First-principles data

HSE06 hybrid DFT run on ordered In0.2Ga0.8As0.4Sb0.6 (space group Imm2, orthorhombic), (001) plane strained biaxially by +1% finished: volume = 27.9 Å³ per atom
HSE06 hybrid DFT run on hexagonal FeGe (space group P6/mmm), +3% biaxial strain in the (10-10) plane finished: volume = 16.4 Å³ per atom; vs experiment: unstrained FeGe (P213): volume 12.89 Å³/atom (diffraction)
HSE06 hybrid DFT run on RbCaSbI6 (space group P312) finished: volume = 49.8 Å³ per atom
rVV10 run on YSeCl (space group Pmmn, orthorhombic) finished: volume = 28.9 Å³ per atom
r2SCAN meta-GGA run on CdSiN2 (space group I-42d, tetragonal), P = 5 GPa finished: volume = 11.5 Å³ per atom
GGA-PBEsol run on TaInSeCl4 (space group C2) finished: volume = 27.1 Å³ per atom
SOGGA11 run on ordered HgTe0.75S0.25 (space group P-43m, cubic) finished: volume = 36.2 Å³ per atom
r2SCAN meta-GGA run on Mg2ScWS6 (space group R3) finished: volume = 19.8 Å³ per atom
r2SCAN meta-GGA run on KLiMgSe2 (space group I-4m2) finished: volume = 25.0 Å³ per atom
optB88-vdW run on Ag2Ba2SeTeF2 (space group P4mm, tetragonal), (100) plane strained biaxially by -1.5% finished: volume = 24.0 Å³ per atom
HISS run on ordered Cd0.4Mg0.6S0.4Te0.6 (space group R3m, rhombohedral), (0001) plane strained biaxially by +2% finished: volume = 30.4 Å³ per atom
optPBE-vdW run on PdTiGeSi (space group Pmn2_1, orthorhombic) finished: volume = 16.5 Å³ per atom
MACE-MPA-0 (machine-learned potential) run on D022 VAl3 (space group I4/mmm) finished: volume = 14.2 Å³ per atom
HSE06 hybrid DFT run on PdCuBa2Ge6 (space group Amm2, orthorhombic) finished: volume = 21.5 Å³ per atom
vdW-DF3-opt1 run on Ir2Ru (space group P-3m1, trigonal) finished: volume = 14.0 Å³ per atom
r2SCAN meta-GGA run on CuRbC2 (space group P4_2/mmc, tetragonal) finished: volume = 24.9 Å³ per atom; vs experiment: volume 25.13 Å³/atom (diffraction)
GGA-PBEsol run on CdInIr2 (space group P4/mmm, tetragonal) finished: volume = 16.3 Å³ per atom
BEEF-vdW run on Sr2Ag3NaS4 (space group Cm, monoclinic) finished: volume = 23.8 Å³ per atom
rigid-ion Morse (force field) run on theta-Al2O3 (space group C2/m) finished: volume = 8.9 Å³ per atom; vs experiment: volume 9.37 Å³/atom (diffraction)
GGA-PBEsol run on AlPd2Mg6 (space group P-3m1, trigonal) finished: volume = 17.9 Å³ per atom
HSE06 hybrid DFT run on Pb6SSe5 (space group C2/m, monoclinic), (100) plane strained biaxially by +1% finished: volume = 29.2 Å³ per atom
PET-MAD-S 1.6 (machine-learned potential) run on InK2I5 (space group C2, monoclinic) finished: volume = 49.5 Å³ per atom
N12 run on MoAs (space group P4/nmm, tetragonal) finished: volume = 15.0 Å³ per atom
r2SCAN meta-GGA run on Cu2PtMn (space group I4/mmm, tetragonal), under uniaxial strain of +4.5% in the [110] direction finished: volume = 13.4 Å³ per atom